Simulation summary

Task: estimate the PBEsol result for Ti2FeNiPbSb (R3m).
Answer: volume 17.3 Å³ per atom

Task: estimate the r2SCAN result for Sr2Sc2O5 (Ima2).
Answer: volume 14.9 Å³ per atom

Q: What does r2SCAN+rVV10 give for Bi3OS2I3 (P31m)?
A: The volume is 31.3 Å³ per atom.

Task: estimate the r2SCAN+rVV10 result for CrAs (P6_3/mmc).
Answer: volume 16.5 Å³ per atom
Experimentally, CrAs (Pnma) has a volume of 15.57 Å³/atom (diffraction).

Task: estimate the r2SCAN+U result for Na9Fe4Mo5O24(PO4) (R3m).
Answer: volume 13.0 Å³ per atom

Task: estimate the r2SCAN result for Sr5Ni2Pd11 (P-6m2).
Answer: volume 19.2 Å³ per atom

Q: What does r2SCAN give for Cr5Ge (P4/nmm)?
A: The volume is 13.1 Å³ per atom.

Q: What does r2SCAN give for Li3AlS2 (P-3m1)?
A: The volume is 17.2 Å³ per atom.

Q: What does PBEsol give for CaCeEuYBi2Au2O12 (P1)?
A: The volume is 14.2 Å³ per atom.

Q: What does r2SCAN give for SnTeS4 (P2/c)?
A: The volume is 25.4 Å³ per atom.

Q: What does r2SCAN give for SrY3Pd4Bi5 (P-4m2) (NM calculation)?
A: The volume is 27.1 Å³ per atom.

Q: What does r2SCAN give for Zr2AuIn2 (I4_1/amd)?
A: The volume is 22.7 Å³ per atom.

Q: What does r2SCAN give for YPaO4 (I41/amd)?
A: The volume is 12.9 Å³ per atom.

Task: estimate the r2SCAN result for Ta4B3 (Cm).
Answer: volume 12.3 Å³ per atom

Q: What does r2SCAN give for Ta7Si2N10 (P63/mmc)?
A: The volume is 10.8 Å³ per atom.

Q: What does r2SCAN+rVV10 give for MgHg2Se3 (Imm2)?
A: The volume is 27.9 Å³ per atom.

Task: estimate the r2SCAN result for CaSi2Sb (P21).
Answer: volume 26.1 Å³ per atom

Q: What does r2SCAN+U give for ZrVO3 (R3c)?
A: The volume is 11.8 Å³ per atom.

Q: What does r2SCAN+rVV10 give for Cr2Bi3 (P-3m1)?
A: The volume is 26.6 Å³ per atom.

Q: What does r2SCAN+rVV10 give for AgBiRuO4 (P1)?
A: The volume is 13.1 Å³ per atom.

Task: estimate the r2SCAN result for CsRb2NaRu2O8 (P-3m1).
Answer: volume 18.6 Å³ per atom

Task: estimate the r2SCAN+U result for CdGe5Mo2O12 (P312).
Answer: volume 13.7 Å³ per atom

Q: What does r2SCAN+rVV10 give for MgSc2WTe6 (P1)?
A: The volume is 28.7 Å³ per atom.

Task: estimate the r2SCAN result for CaZn2O3 (Pnma).
Answer: volume 12.7 Å³ per atom

Q: What does r2SCAN+U give for AuO (Pbam)?
A: The volume is 16.5 Å³ per atom.

Q: What does r2SCAN give for Zr2Ir6B (Fm-3m)?
A: The volume is 14.6 Å³ per atom.

Task: estimate the r2SCAN result for Cs(N2O3)(NO3) (P1).
Answer: volume 17.4 Å³ per atom

Q: What does r2SCAN+U give for FePtInO5 (P-1)?
A: The volume is 12.5 Å³ per atom.

Task: estimate the r2SCAN result for Hf7ZrC8 (Fm-3m).
Answer: volume 12.6 Å³ per atom

Q: What does r2SCAN give for ScGa3O3 (C2/m)?
A: The volume is 14.3 Å³ per atom.

Task: estimate the r2SCAN+rVV10 result for Mg3SnP2Se2 (P1).
Answer: volume 25.4 Å³ per atom

Task: estimate the r2SCAN result for Ir5Bi (P4/nmm).
Answer: volume 18.2 Å³ per atom